{"compound": "Mg3SSe2", "space_group": "P3m1", "method": "GW (G0W0@PBE)", "calculated band gap [eV]": 3.95}
{"compound": "WMoS4", "space_group": "P-6m2", "method": "DFT-LDA", "calculated band gap [eV]": 0.84, "measured": "WMoS4 (alloy, P63/mmc): band gap = 1.4 eV (photoluminescence at ambient conditions)"}
{"compound": "GeSiO4", "space_group": "I-4", "system": "(001) biaxial strain, ε_∥ = -3%, ε_⊥ = 0", "method": "optB88-vdW", "calculated band gap [eV]": 4.53}
{"compound": "CaMgTa2N4", "space_group": "I-4m2", "system": "-0.75% (001) biaxial strain", "method": "DFT (PBE)", "calculated band gap [eV]": 0.00}
{"compound": "CrMnSeTe", "space_group": "P3m1", "system": "using the CrFeSeTe cell parameters", "method": "DFT (PBEsol)", "calculated band gap [eV]": 0.00}
{"compound": "Pb2ZrTiO6 (PZT 50/50)", "space_group": "P4mm", "method": "DFT (PBE)", "remark": "doubtful", "calculated band gap [eV]": 2.50}
{"compound": "Ge2Si", "space_group": "C2/m", "system": "-0.5% biaxial strain in the (001) plane", "method": "B3PW91", "calculated band gap [eV]": 1.47}
{"compound": "LiH", "space_group": "Fm-3m", "system": "+1% biaxial strain in the (001) plane", "method": "GW (G0W0@PBE)", "calculated band gap [eV]": 4.74}
{"compound": "Hf5Ge3", "space_group": "P63/mcm", "system": "-1.5% (10-10) biaxial strain", "method": "DFT (PBE)", "calculated band gap [eV]": 0.00, "measured": "unstrained Hf5Ge3 (P63/mcm): band gap = 0 eV (metallic, no gap)"}
{"compound": "TiWO5", "space_group": "I4mm", "method": "DFT (PBEsol)", "calculated band gap [eV]": 0.67}
{"compound": "Sn4PbGe3", "space_group": "Pm", "system": "shear strain of +0.75% between the [010] and [001] directions", "method": "DFT (PBE)", "calculated band gap [eV]": 0.00}
{"compound": "ZrS2 (zirconium disulfide)", "system": "sheet", "method": "r2SCAN+SOC", "calculated band gap [eV]": 1.54}
{"compound": "In2Au2O3S3", "space_group": "C2", "system": "+1% (100) biaxial strain", "method": "DFT (PBEsol)", "calculated band gap [eV]": 0.30}
{"compound": "Sn4PtSe10", "space_group": "P-3m1", "system": "+1% strain applied along the [11-20] axis", "method": "rev-vdW-DF2", "calculated band gap [eV]": 0.00}
{"compound": "GeSi7", "space_group": "P-43m", "method": "GW (G0W0@PBE)", "calculated band gap [eV]": 0.84}
{"compound": "In2AlGaAs4", "space_group": "P3m1", "method": "SCAN", "calculated band gap [eV]": 0.28}